Within MS2, CGe4Sn (P3m1) is found to have a DOS near EF (about ±0.4 eV) of 0.168 states/eV per atom.
Within r2SCAN, CoFe2MnNi2Pt2 (C2/m) (remark: doubtful) is found to have a net spin moment of 1.7 Bohr magnetons per atom.
Co (Fm-3m) was studied in PBEsol, where its DOS near EF (about ±0.2 eV) equals 1.139 states/eV per atom, its average Fermi velocity equals 3.747 10⁵ m/s, its spin polarization ratio near the Fermi energy equals -73.76 % and its largest local spin magnetic moment μ_spin equals 1.610 Bohr magnetons. Experimentally, Co (cubic close-packed (fcc), nanocrystalline, Fm-3m) has an ordered moment of 1.8 μB (film, 21.6 nm, for Co, 300 K, SQUID magnetometry).
the fcc Cu(111) surface (slab thickness = 4.1 Å) was studied in PBE+D3, where its DOS near EF (about ±0.2 eV) equals 0.343 states/eV per atom.